PBE+D3(BJ) predicts that In2SbBi (P4mm) (+1.2% biaxial strain in the (110) plane) has a volume of 29 Å³/atom.

DFT (PBE) gives InAlO3 (R3c) a volume of 11 Å³/atom.

SevenNet-l3i5 (machine-learned potential) predicts that CaSO4 (calcium sulfate) (No. 31) has a volume of 14 Å³/atom. In the lab, CaSO4 (Cmcm) shows a volume of 12.73 Å³/atom (diffraction).

PET-OMat-S (machine-learned potential) predicts that PdNi6Cu2Sn3 (No. 164) ((0001) in-plane biaxial strain of -3%) has a volume of 13 Å³/atom.

AM05 predicts that Li2Ge5 (No. 127) has a volume of 17 Å³/atom.

DFT (PBE) gives Y2Sc4InN7 (No. 160) ((11-20) in-plane biaxial strain of +1%) a volume of 13 Å³/atom.

Stillinger-Weber (force field) predicts that ordered Cd0.5Zn0.5S (No. 156) (-1% axial strain in the [0001] direction) has a volume of 22 Å³/atom.

DFT (PBE) predicts that Fe4Hf4Ge7 (No. 139) has a volume of 15 Å³/atom.

SevenNet-0 (machine-learned potential) predicts that Y2TaNbO8 (P2) (-1.5% uniaxial strain along [010]) has a volume of 13 Å³/atom.

vdW-DF2 gives Ti3VB4 (No. 6) ((001) in-plane biaxial strain of +2%) a volume of 11 Å³/atom.

DFT-LDA gives ordered NiGe0.5Si0.5 (No. 25) (+1.6% axial strain in the [100] direction) a volume of 12 Å³/atom.

MACE-MPA-0+D3(BJ) (machine-learned potential) gives rhombohedral Bi2Se3 (R-3m) a volume of 28 Å³/atom. As measured, Bi2Se3 (R-3m) has a volume of 28.38 Å³/atom (diffraction).

PBE+U gives cubic strontium titanate (No. 221) a volume of 12 Å³/atom. When it is measured, the volume is 11.85 Å³/atom (diffraction).

PET-OMat-S (machine-learned potential) gives ordered AlAs0.5Sb0.5 (No. 160) a volume of 27 Å³/atom.

PBE+U gives FeHg3OF6 (No. 186) a volume of 15 Å³/atom.

DFT (PBE) predicts that ordered Hf0.5Ti0.5Si (No. 65) has a volume of 16 Å³/atom.